Experimentally, ScAlCO (R-3m) has a volume of 11.55 Å³/atom (293 K, diffraction). r²SCAN predicts that ScAlCO (R-3m) has a mean atomic volume of 11.6 A^3/atom.